DFT results

We ran HSE06 hybrid DFT on rock-salt strontium telluride in Fm-3m, no. 225 and found that its calculated smallest direct gap is 3.29 eV and its calculated fundamental gap including spin–orbit effects is 2.19 eV. As measured, it has a smallest direct gap of 3.6 eV (optical spectroscopy).
We ran r2SCAN meta-GGA on CuAl2-type iron digermanide and found that its atomic volume is 14.3 Å³/atom.
When the (110) surface of manganese distannide in I4/mcm, no. 140 is calculated with RPBE, the H adsorption energy (RPBE) is -0.20 eV, the N adsorption energy (RPBE) is -0.10 eV and the ΔE_H* − ΔE_N* (RPBE) is -0.10 eV.
When Pb₃Zr₅ in P6₃/mcm, no. 193 is calculated with r2SCAN meta-GGA, the elongation of the equilibrium crystal shape is 1, the ECS flatness is 1.05, the surface area fraction of the dominant form on the equilibrium crystal shape is 31 %, the area-weighted mean surface energy from the Wulff construction is 1.399 J m-2, the formation energy at a particle size of 5 nm is -0.120 eV per atom and the Wadell sphericity of the Wulff polyhedron is 0.97.